{"compound": "orthorhombic KNaLa2O4", "space_group": "No. 51", "method": "r2SCAN+rVV10", "heat of formation [eV atom⁻¹]": -2.85}
{"compound": "hexagonal KZnBe3F9", "space_group": "No. 188", "method": "r2SCAN0", "net magnetization [μ_B/atom]": 0.00}
{"compound": "Bi2U2Ta2O13", "space_group": "P1", "method": "r²SCAN", "remark": "the magnetic order is undecided", "net magnetization [μ_B/atom]": 0.11}
{"compound": "tetragonal LiGdCl4", "space_group": "No. 88", "method": "r2SCAN+rVV10", "density ρ [g/cc]": 3.75, "energy above the lowest-energy combination of other phases [meV per atom]": 10, "crystal binding energy relative to isolated atoms [eV atom⁻¹]": 4.35}
{"compound": "orthorhombic Gd2Cu7", "space_group": "No. 63", "method": "GGA-PBE", "heat of formation [eV atom⁻¹]": -0.20}
{"compound": "triclinic cobalt hexafluorozirconate", "space_group": "No. 2", "method": "r2SCAN+U", "computed band gap [eV]": 3.86}
{"compound": "NaMnPd2O6", "space_group": "C2/m", "method": "HSE", "computed band gap [eV]": 2.35}
{"compound": "monoclinic NaLi2F6", "space_group": "No. 12", "method": "r2SCAN+rVV10", "average volume per atom [Å³ per atom]": 11.0}
{"compound": "hexagonal CeZrCSe", "space_group": "No. 186", "method": "GGA-PBE", "heat of formation [eV atom⁻¹]": -1.07}
{"compound": "orthorhombic cesium platinide", "space_group": "No. 62", "method": "r²SCAN", "average volume per atom [Å³ per atom]": 39.9}
{"compound": "cubic Ti2OsIr", "space_group": "No. 225", "system": "spin-unpolarized", "method": "r²SCAN", "heat of formation [eV atom⁻¹]": -0.83}
{"compound": "triclinic CuMgGa4S8", "space_group": "No. 1", "method": "GGA-PBEsol", "remark": "the magnetic order is undecided", "maximum local magnetic moment [μB]": 0.22, "volume magnetization μ0M [T]": 0.00, "unsigned degree of spin polarisation at EF [%]": 0.0, "energy advantage of parallel spin alignment over the best alternative arrangement [meV per magnetic atom]": -3}
{"compound": "monoclinic Ag5Fe3Ga2S10", "space_group": "No. 6", "method": "r2SCAN+rVV10", "net magnetization [μ_B/atom]": 0.00}
{"compound": "orthorhombic LiCo3O4", "space_group": "No. 65", "method": "r2SCAN+U", "density ρ [g/cc]": 5.54}
{"compound": "cubic Li2AuTl", "space_group": "No. 216", "method": "r²SCAN", "average volume per atom [Å³ per atom]": 17.8, "measured": "volume 17.56 Å³/atom (diffraction)"}
{"compound": "delafossite CuNbN2", "method": "DD-r2SCANH with spin-orbit coupling", "bandgap difference (lowest direct − fundamental, DD-r2SCANH) [eV]": 0.32}